DFT results

According to AMSET without the carriers' screening of phonons (r2SCAN's bands fitted to HSE06's, with spin-orbit coupling), SrBi2Te4 (strontium bismuth telluride) (R-3m) has an electron mobility at 600 K (AMSET) of 44 cm2/V·s, a (S²σ)_max (n-type, T = 600 K, AMSET) of 3.2 μW/(cm K²), an AMSET-predicted Seebeck coefficient α at 600 K for 10¹⁹ cm⁻³ electron doping of -213 μV K⁻¹, a maximum n-type thermoelectric figure of merit at 600 K for an assumed κ_L of 0.16, an AMSET-calculated n-type mobility at 600 K along the axis with the second-highest mobility of 63 cm2/V·s and a Fröhlich scattering rate for electrons in the pristine material at 600 K of 141.0 per ps. At the r2SCAN+U level, BiCu7O12 (bismuth copper oxide) (Im-3) shows a bulk elastic modulus of 201 GPa. According to Boltzmann equation in r2SCAN+U, Ag2ZnMnO4 (silver zinc manganese oxide) (P2/m) (remark: without scattering by spins) has a ratio of κ_ph along the most conductive direction to that along the least conductive (300 K, Boltzmann equation, r²SCAN+U) of 2.75, a smallest principal value of the lattice thermal conductivity tensor at room temperature from the Boltzmann transport equation with r²SCAN+U of 7.31 W/m·K and an average κ_lat (r2SCAN+U, 300 K) of 13.67 W/m·K. According to r2SCAN, V4Ru5Zn (P4/mmm) has a cell volume per atom of 13.4 Å³ per atom. According to r2SCAN+rVV10, a (11-1) slab of Cs2SnSe3 (cesium tin selenide) (C2/m) has a valence band maximum below the vacuum level of 4.64 eV. At the r2SCAN level, intermetallic LaRhGa6 (P4/mmm) shows a bulk elastic modulus of 94 GPa. At the HSE06 level, YCuTe2 (P3m1) shows a theoretical E_g of 1.19 eV. When YCuTe2 (low-temperature trigonal, P-3m1) is measured, the band gap is 0.6 eV (ceramic). According to HSE06, MgAl2GeN4 (I-42m) has a lattice thermal conductivity along the a axis at room temperature from the Boltzmann transport equation with HSE06 of 94.14 W/m·K, a lattice thermal conductivity along the b axis at room temperature from the Boltzmann transport equation with HSE06 of 94.14 W/m·K, a c-axis lattice thermal conductivity at room temperature from the Boltzmann transport equation with HSE06 of 90.48 W/m·K, a phonon mean free path at 50% cumulative lattice thermal conductivity at room temperature (BTE, HSE06) of 190.5 nm, a directionally averaged lattice thermal conductivity κ_L of the isotopically pure crystal at room temperature from the HSE06 phonon BTE of 105.07 W/m·K and a relative weight of the four-phonon channel in the scattering of phonons that carry heat, from HSE06-based Boltzmann transport at room temperature of 1.4 %. According to r2SCAN, U2RuGa8 (P4/mmm) has a magnetization M of 0.00 μ_B/atom. At the an optimally tuned hybrid (PBE-based, with a spin-orbit correction) level, ZnBeTe2 (zinc beryllium telluride) (I-42d) shows a theoretical lowest direct band gap minus fundamental band gap from the optimally tuned hybrid of 0.03 eV. At the PBEsol level, C14 Mo2Co3Si shows an E_f of -0.37 eV atom⁻¹. According to HSE06, Sc2Zr5O13 (scandium zirconium oxide) (R3) has a theoretical E_g of 5.45 eV. According to r2SCAN+rVV10, PtTeCl2 (P-1) has a cell volume per atom of 24.5 Å³ per atom. According to HSE06+D3, chalcopyrite LiGaTe2 (I-42d) has a theoretical smallest direct band-gap energy E_g,dir of 2.83 eV, a volumetric mass density of 4.94 g/cc and an energy above the convex hull of competing phases of -11 meV per atom. As measured, it has a band gap of 2.31 eV (chalcopyrite). At the r2SCAN level, BaRh6B4 (barium rhodium boride) (P6/mmm) shows a cell volume per atom of 14.4 Å³ per atom. At the r2SCAN+rVV10 level, AgZn3GaS5 (P1) shows a lattice thermal conductivity along the most conductive direction at room temperature (BTE, r2SCAN) of 5.52 W/m·K. According to r2SCAN, a (110) slab of Pb2In3Br7 (lead indium bromide) (Cmc21) (remark: perhaps lowered by a distortion) has a surface energy per unit area of 0.13 J/m^2. According to r2SCAN+rVV10, without spin-orbit coupling, over all directions, Cs2NaSbCl6 double perovskite (Fm-3m) has an electron band mass of 0.63 m₀. According to Meep, on r2SCAN+U with the gap of HSE06, Tb3CuO6 (P-1) has a wire-grid polarisation extinction ratio for 365 nm light of 9.9 dB and a wire-grid polarizer transmittance at 365 nm of 75 %. According to r2SCAN, Ag2CdSiS4 (Pc) (carriers: holes, per-atom: 0.1) has a superconducting critical temperature T_c at a hole concentration of 0.1 per atom in r2SCAN of 3.1 K, a r2SCAN-based critical temperature for superconductivity in anisotropic theory under p-type doping of 0.1 holes per atom of 3.4 K, an electron-phonon coupling strength calculated with r2SCAN at a hole concentration of 0.1 per atom of 0.74 and an Allen–Dynes log-average phonon frequency (0.1 holes/atom, r2SCAN) of 8.1 meV. According to r2SCAN, intermetallic Hf2MnIr (Fm-3m) has a shear modulus of 104 GPa and an elastic modulus of 265 GPa. According to linear response in r2SCAN, intermetallic Nd2Zn2Ga3 (Cmcm) has an electron-phonon coupling constant λ of 0.37. At the r2SCAN level, barium orthosilicate (Pnma) shows a cell volume per atom of 18.7 Å³ per atom. Measurements on it find a volume of 15.84 Å³/atom (diffraction). At the r2SCAN+rVV10 level, InGeSe (R-3m) shows a cutoff MFP giving half of the total lattice thermal conductivity at room temperature by the BTE with the r2SCAN meta-GGA of 92.7 nm and a four-phonon scattering fraction for heat-carrying modes at room temperature from the Boltzmann transport equation with r2SCAN of 12.9 %.